Simulation summary

At the DFT-r2SCAN level, Pb6Sn(CO3)7 [P1] (no spin) shows a density ρ of 6.43 g/cc and an atomisation energy per atom of 5.26 eV/atom.
According to r2SCAN, for the best-conducting or the mean polarisation, KNb3S6 [P6322] (wavelength: 555, thickness: 200) has a lowest plasmon energy (best-conducting or mean polarization) of 0.94 eV and a ħω at interband Im ε = 1 (best-conducting or mean polarization) of 2.18 eV.
According to DFT-r2SCAN, LaScSb [I4/mmm] has a density ρ of 5.83 g/cc, an energy relative to competing phases of -16 meV per atom, an atomisation energy per atom of 4.54 eV/atom and a N(E_F) of 0.66 per eV per atom.
According to DFT-r2SCAN, VMn2B4 [Immm] has a degree of spin polarization of the current of -6 %, a ħω_p (minimum over directions) of 3.48 eV, a largest principal plasma frequency of 4.19 eV, a resistivity–mean free path product of 14.5 10⁻¹⁶ Ω m², a best-axis resistivity scaling figure of merit ρ_0 × λ of 12.3 10⁻¹⁶ Ω m² and a ρ_0λ along the worst transport axis of 18.9 10⁻¹⁶ Ω m².
At the DFT-r2SCAN level, BaPt2AuGe [P4mm] shows a cell volume per atom of 21.2 Å3/atom.
According to r2SCAN, for the best-conducting or the mean polarisation, CaMgCd4 [P6/mmm] has a lowest plasmon energy (best-conducting or mean polarization) of 8.56 eV.
At the r2SCAN+U level, elpasolite-type K2LiFeF6 shows a net magnetic moment μ of 0.00 μB per atom.
According to r2SCAN+rVV10, Li3Lu2Te4 [R-3m] has a density ρ of 6.40 g/cc, an energy relative to competing phases of 59 meV per atom, an atomisation energy per atom of 3.96 eV/atom and a N(E_F) of 0.30 per eV per atom.
When LaOBr (P4/nmm) is measured, the band gap is 5.35 eV (powder, diffuse reflectance). According to DFT-HSE06, LaOBr (lanthanum oxybromide) [P4/nmm] has a calculated band-gap energy of 5.16 eV.
Experimentally, SnS (orthorhombic, Pnma) has a hole mass of 0.95 m_e (density-of-states). According to DFT-r2SCAN, SnS (tin monosulfide) [P213] has a m_h* along the heaviest direction of 0.89 m0, a density of states effective mass of holes m_dh of 2.55 m0, a splitting between the top two valence bands at the VBM of 0.01 eV, a smallest separation ΔE_min to the next band for near-edge hole states of 0.00 eV and a max(m_e*, m_h*) over all directions of 0.89 m0.
At the PBEsol, at 300 K with vibrations level, HfMoSb4 [Cm] shows an atomic volume at 300 K with phonon contributions (PBEsol) of 22.58 Å3/atom.
At the derived from G₀W₀@r2SCAN level, InGa3Se2S2 [P3m1] (start: r²SCAN) shows a calculated abs(E_g(G0W0) − 2.3 eV) of 0.21 eV.
According to DFT-r2SCAN, Ca13Mg8Te7O42 [R3] has a net magnetic moment μ of 0.00 μB per atom.
According to DFT-PBE, PdCuZn2 [Fm-3m] has a cell volume per atom of 13.8 Å3/atom.
At the r2SCAN+rVV10 level, ArZrCl3 [P63/mmc] shows a maximum local magnetic moment of 0.07 Bohr magnetons, a spontaneous magnetization of 0.01 T and a magnitude of the spin polarisation P at the Fermi energy of 10 %.
According to DFT-PBEsol, NiGeSe [F-43m] (wavelength: 633, thickness: 10) has a spectrally averaged (700–1350 nm) volume-normalised absorption of a small nanosphere in water of 3.9 μm² per μm³ and a mean interband contribution to Im ε between 800 and 2500 nm of 52.1.
At the r2SCAN+rVV10, averaged at 300 K level, CsCaI3 (cesium calcium iodide) [I4/mcm] shows an average effective mass of holes of 1.79 m0.
According to r2SCAN with independent particles and HSE06's gap, where absorption reaches 1 per μm, ZnGeP2S6 [R3] (remark: by direct transitions alone, 0.57 eV above the indirect gap) has a threshold energy hν for an absorption coefficient of 1 per micron of 3.13 eV.
At the r2SCAN with the coupling to phonons level, ScZrS2 [P63/mmc] shows a r2SCAN Sommerfeld coefficient of 6.45 mJ/(mol K²).
According to DFT-PBEsol, RbNa2AlH6 [R3] has a net magnetic moment μ of 0.00 μB per atom.
At the DFT-r2SCAN level, SrPtCd [P-62m] shows a phonon-limited resistivity at 300 K along the most conductive direction (r2SCAN) of 14.07 μΩ-cm, a resistivity ratio of the least conductive to the most conductive direction at the r2SCAN level of 1.08, an electrical resistivity due to phonon scattering at 77 K, calculated with Ziman's formula and the r2SCAN functional of 3.03 μΩ-cm, a phonon-limited temperature coefficient of resistivity α (r2SCAN, 300 K) of 0.34 % per K, a Drude transport lifetime τ_tr at T = 300 K of 21.4 fs and an unscreened plasma frequency ω_p from the r²SCAN functional of 3.98 eV.
According to r2SCAN+rVV10, LiCrSn2Se6 [P-31m] has a net magnetic moment μ of 0.00 μB per atom.
According to DFT-r2SCAN, low-barium disilicate has a DOS effective mass of electrons m_de of 0.48 m0, an effective electron mass m_n* in the direction of lowest mass of 0.48 m0, an effective electron mass m_n* in the direction of largest mass of 0.50 m0, a CB to CB+1 separation ΔE at the CBM k-point of 1.03 eV, a density of states effective mass of holes m_dh of 8.08 m0 and an effective hole mass m_h* along the direction of smallest mass of 1.79 m0.
Experimentally, ScSb (Fm-3m) has a formation enthalpy of -224 kJ/mol, or -1.161 eV/atom (298 K, direct synthesis calorimetry). At the DFT-r2SCAN level, rock-salt scandium antimonide [Fm-3m] shows a formation energy from the elements of -1.12 eV/atom.